DFT results

orthorhombic Al3B2P5 (Imm2, No. 44) by SevenNet-0 (machine-learned potential) => enthalpy of formation -0.37 eV per atom
Ni2CuAl (P4/mmm) by WC (remark: doubtful: it includes the strain energy of another functional's geometry) => enthalpy of formation -0.41 eV per atom; vs observed: Ni2CuAl (alloy, Pm-3m): formation enthalpy = -155.6 kJ/mol (high-temperature direct reaction calorimetry)
orthorhombic Cr-Fe compound Cr2Fe (Cmcm, No. 63) by r²SCAN (remark: doubtful) => enthalpy of formation 0.34 eV per atom
monoclinic Mg2BeHgZn2S6 (C2, No. 5) by r²SCAN => enthalpy of formation -1.11 eV per atom
tetragonal Eu-Ti-Ir compound EuTi2Ir2 (I4/mmm, No. 139) by GGA-PBEsol => enthalpy of formation -0.70 eV per atom
TaNi2 (Immm) by DFT-LDA => enthalpy of formation -0.37 eV per atom
monoclinic MgCu2SnSSe3 (Cm, No. 8) by HSE => enthalpy of formation -0.68 eV per atom
orthorhombic Ti4Bi2Sb5As (Amm2, No. 38) by PET-MAD-S 1.6 (machine-learned potential) => enthalpy of formation -0.36 eV per atom
YN2 (C2/c) by GGA-PBEsol => enthalpy of formation -0.97 eV per atom
tetragonal Co-Al-Sn compound Co4Al3Sn (P4/mmm, No. 123) by r²SCAN => enthalpy of formation -0.28 eV per atom
rhombohedral Sb3Ga2As5 (R3m, No. 160) by GGA-PBEsol => enthalpy of formation 0.08 eV per atom
rhombohedral Mg2CdCuS4 (magnesium cadmium copper sulfide) (R3m, No. 160) by SG4 => enthalpy of formation -0.78 eV per atom
tetragonal AuGaTe2 (gold gallium telluride) (I-42d, No. 122) by GGA-PBEsol => enthalpy of formation -0.18 eV per atom
rhombohedral In4Al3Sb7 (indium aluminum antimonide) (R3m, No. 160) by r²SCAN => enthalpy of formation -0.24 eV per atom
HfRuVN3 (Imm2) by TM (remark: doubtful: a missing or small moment may come from starting with too little spin, or none) => enthalpy of formation -0.79 eV per atom
cubic Rh-Pt compound Rh3Pt (Pm-3m, No. 221) by GGA-PBEsol => enthalpy of formation -0.02 eV per atom